Calculated properties

| Compound | Symmetry | experimental value | Theory | Bulk modulus by the RPA [GPa] |
|---|---|---|---|---|
| orthorhombic Hf3Zr2Ni2 | Cmmm, orthorhombic | - | the RPA on the bulk modulus (on r²SCAN's orbitals) | 121 |
| chalcopyrite CuGaS2 | - | bulk modulus 96 GPa | the RPA on the bulk modulus (on r²SCAN's orbitals) | 81 |
| Ti3Ta2C4 | C2/m | - | the RPA on the bulk modulus (on r²SCAN's orbitals) | 229 |
| hexagonal TiO | P-62m, hexagonal | - | the RPA on the bulk modulus (on r²SCAN's orbitals) | 224 |